First-principles data

crystal & space group & case & functional & remark & result & lab value \\
\hline
Ti$_2$HfC$_3$ & Immm & - & GGA-PBEsol & - & D(E) averaged from about 0.4 eV below to about 0.4 eV above E$_F$ 0.162 states/eV per atom; unscreened plasma energy averaged over polarisation directions 3.499 eV; ρ$_{0λ}$ averaged over transport directions 24.86 10⁻¹⁶ Ω m²; mixing energy relative to TiC and HfC in the Fm-3m structure 49.15 meV/atom & - \\
cotunnite-type barium dichloride & - & - & r²SCAN & - & average volume per atom 30 A^3/atom & volume 29.24 Å³/atom (diffraction) \\
ZrHf$_3$Se$_8$ & P2/m & S substituting for Se (site 2 of 4), substituted fraction x = 1/16 & r²SCAN+D3(BJ) & - & a-axis lattice constant 6.181 Å; lattice constant b 3.751 Å; cell length c 12.97 Å; average distance from the impurity site to the 3 nearest atoms 2.537 Å; change in cell volume per atom -0.632 % & - \\
GeC$_3$Si$_4$O$_{16}$ & C2 & - & GGA-PBEsol & - & m$_e$* 1.00 m₀ & - \\
Ag$_2$SrSi$_2$ & I4/mmm & (100)-oriented surface, slab thickness = 8.6 Å & DFT-LDA & - & work function 4.2 eV & - \\
orthorhombic perovskite calcium manganese oxide & - & (100)-oriented surface, slab thickness = 5.3 Å & LAK & not the ground state & theoretical energy gap 1.4 eV & bulk CaMnO3 (Pnma): optical gap 1.55 eV (at room temperature, from the onset of optical conductivity) \\
galena (lead monosulfide) & Fm-3m & (110)-oriented surface, slab thickness = 10.4 Å & GGA-PBEsol & - & γ$_{surf}$ 0.6 J m-2 & - \\
Al2Ni & C2/c & - & GGA-PBE & - & ΔH$_f$ -0.4 eV per atom & - \\
InBiSe$_2$Te & R3m & sheet, 3-layer stack & PBE+D3(BJ) & - & theoretical minimum direct energy gap 0.302 eV & - \\
CdCa$_3$C$_4$O$_{12}$ & P-1 & - & r²SCAN & doubtful: the cell and its end members may not have kept one structure & mixing energy relative to CaCO$_3$ and CdCO$_3$ in the Pnma structure -0.762 meV/atom & - \\
chalcopyrite lithium gallium diselenide & - & (110)-oriented surface, slab thickness = 6.2 Å & r²SCAN & - & γ$_{surf}$ 0.5 J m-2 & - \\
MoWSSe$_3$ & Pmn2$_1$ & P substituting for Se (site 2 of 3), doped with 16.7% phosphorus & GGA-PBEsol & - & theoretical E$_{gap}$ (HOMO-LUMO) 0.000 eV & - \\
FeB-type TiSi & Pnma & (001) surface, 10.0 Å film & DFT-LDA & doubtful: it includes the strain energy of another functional's geometry & γ$_{surf}$ 2.8 J m-2 & - \\
WMoS4 & Pm & neutral S vacancy (site 2 of 4), 36-atom cell, from the pure elements & optB88-vdW & doubtful: it includes the strain energy of another functional's geometry & E$_{form}$ 3.0 eV & - \\
CuAl & P4/mmm & (001) biaxial strain, ε$_∥$ = +1.5% & WC & - & D(E) averaged from about 0.4 eV below to about 0.4 eV above E$_F$ 0.309 states/eV per atom & - \\
AlB2-type niobium diboride & P6/mmm & (0001) biaxial strain, ε$_∥$ = +1.2% & GGA-PBEsol & - & D(E) averaged from about 0.4 eV below to about 0.4 eV above E$_F$ 0.318 states/eV per atom & - \\